Calculated properties

We ran DFT-PBEsol on MgHgZnTe3 [Pm] and found that its cell volume per atom is 31.8 Å^3/atom.

We ran DFT-r2SCAN on Zr3S [R-3c] and found that its cell volume per atom is 21.8 Å^3/atom.

We ran SevenNet-l3i5 (machine-learned potential) on cubic perovskite BaNbO3 and found that its cell volume per atom is 14.3 Å^3/atom. As measured, BaNbO3 (Pm-3m) has a volume of 13.18 Å³/atom (diffraction).

We ran SevenNet-l3i5 (machine-learned potential) on Fe3CoPdNi [Cm] (-1.2% axial strain in the [001] direction) and found that its cell volume per atom is 12.2 Å^3/atom.